DFT results

CaLaAuTe3 (space group Cmcm) | r²SCAN+rVV10 | number of electrons in occupied 5d states per La atom 2.0 | number of electrons in occupied 4f states per La atom 0.2 | centroid of the occupied La 4f PDOS (E_VBM = 0) -1.40 eV | number of electrons in occupied 5d states per Au atom 9.8 | centroid of the occupied Au 5d PDOS (E_VBM = 0) -4.14 eV | number of electrons in occupied 5s states per Te atom 1.8
C16H26Cl2N2O16 (space group P-1) | r²SCAN+rVV10 shifted to the HSE06 gap | n(0) 1.68 | electronic contribution to the dielectric constant 2.83 | n(589 nm) 1.72 | long-wavelength refractive-index anisotropy 0.278 | birefringence at 589 nm 0.327 | Abbe value 25
Ga2Al3 (space group R-3m) | r²SCAN | unscreened Drude plasma energy 12.07 eV | smallest eigenvalue of the unscreened plasma frequency tensor 11.83 eV | position of the lowest plasmon resonance 14.88 eV | plasmonic figure of merit −ε′/ε″ at 633 nm 2.8 | solar absorptance of an opaque sample 7 % | T_vis of a 10 nm film 7 %
KFeSiO4 (space group P63) | r²SCAN+U | number of electrons in occupied 3p states per K atom 6.0 | centroid of the occupied K 3p PDOS (E_VBM = 0) -11.48 eV | number of electrons in occupied 3d states per Fe atom 5.7 | centroid of the occupied Fe 3d PDOS (E_VBM = 0) -4.89 eV | number of electrons in occupied 3p states per Si atom 0.9 | centroid of the occupied Si 3p PDOS (E_VBM = 0) -3.73 eV
PdRuTe4 (space group P21/c), 99Ru Mössbauer spectrum | r²SCAN | δ_IS (Ru, rel. to Ru metal) -0.60 mm/s | quadrupole coupling eQV_zz at the Ru site -0.31 mm/s | ruthenium electric field gradient (V_zz) -3.97 ×10²¹ V/m² | asymmetry parameter η of the Ru EFG tensor 0.34
epsilon-GaTe (space group P-6m2) | r²SCAN+rVV10 | atomic volume 30.4 Å³/atom; vs experiment: GaTe (C2/m): volume = 29.94 Å³/atom (diffraction)
CsK2Na3Cl6 (space group C2/m) | r²SCAN+rVV10 | Na–Cl nearest-neighbor distance 2.76 Å | K–Cl nearest-neighbor distance 3.10 Å | Cs–Cl nearest-neighbor distance 3.27 Å
C6H8BrN (space group Pnma) | HSE06 | calculated band gap 3.85 eV
RbNpV2O8 (space group C2/m) | r²SCAN | energy above the convex hull 21 meV per atom | atomisation energy per atom 5.85 eV atom⁻¹ | mass density 4.10 g/cm^3 | SOC-corrected formation energy -2.763 eV atom⁻¹
CaMg14FeO16 (space group P4/mmm) | HSE06 | largest absolute integrated magnetization in any Fe atomic sphere 3.46 μB
C6H8N10O11 (space group P-1) | r²SCAN+rVV10 | Bader volume averaged over C sites 6.9 Å^3 | Bader volume averaged over H sites 2.6 Å^3 | Bader volume averaged over O sites 14.5 Å^3 | Bader volume averaged over N sites 11.7 Å^3
Y2Rh3ZnGa4 (space group P-4m2) | r²SCAN | yttrium electric field gradient (V_zz) 5.79 ×10²¹ V/m² | asymmetry parameter η of the Y EFG tensor 0.01 | zinc electric field gradient (V_zz) 2.27 ×10²¹ V/m² | asymmetry parameter η of the Zn EFG tensor 0.00 | magnitude of C_Q(Zn) 6.70 MHz | highest nuclear quadrupole resonance frequency of zinc 2.01 MHz
MgZr4C2Bi (space group P-6m2) | r²SCAN | unscreened Drude plasma energy 4.16 eV | smallest eigenvalue of the unscreened plasma frequency tensor 1.69 eV | position of the lowest plasmon resonance 15.83 eV | plasmonic figure of merit −ε′/ε″ at 633 nm 0.15 | solar absorptance of an opaque sample 44 % | T_vis of a 10 nm film 34 %
K2MnZr2Se6 (space group C2/m) | r²SCAN+rVV10 | average spin moment per Mn atom including induced moments 5 μB
YMg2Ga9 (space group P4/mmm) | r²SCAN | ε_2 at 3 eV excluding the intraband (Drude) term 10 | ε_2 at 5 eV excluding the intraband (Drude) term 3.4
Cs2MnV2O6Br2 (space group Cmm2) | r²SCAN+U | number of electrons in occupied 5p states per Cs atom 6.0 | centroid of the occupied Cs 5p PDOS (E_VBM = 0) -6.83 eV | number of electrons in occupied 3d states per Mn atom 5.1 | centroid of the occupied Mn 3d PDOS (E_VBM = 0) -2.56 eV | number of electrons in occupied 3d states per V atom 2.9 | centroid of the occupied V 3d PDOS (E_VBM = 0) -4.17 eV